Simulation summary

## NiZn3 in Pm-3m
GGA-PBEsol results
bulk modulus: 136 GPa

## Bi₂Sb₂Se₃STe₂ in Cm
PBEsol+D3(BJ) results
remark: doubtful
harmonic average of the effective mass of holes over crystal directions: 0.145 mₑ

## MoAl3 in I4/mmm, -0.8% uniaxial strain along [110]
EAM (force field) results
remark: doubtful: it relaxed to a cell whose proportions differ from the given one's by over 8%
mean atomic volume: 17.0 Å3/atom
expt.: unstrained MoAl3 (Cm): volume = 15.11 Å³/atom (diffraction)

## CsNbS₃ in Pm-3m
vdW-DF-cx results
density of states within about 0.2 eV of the Fermi energy: 0.414 states/eV per atom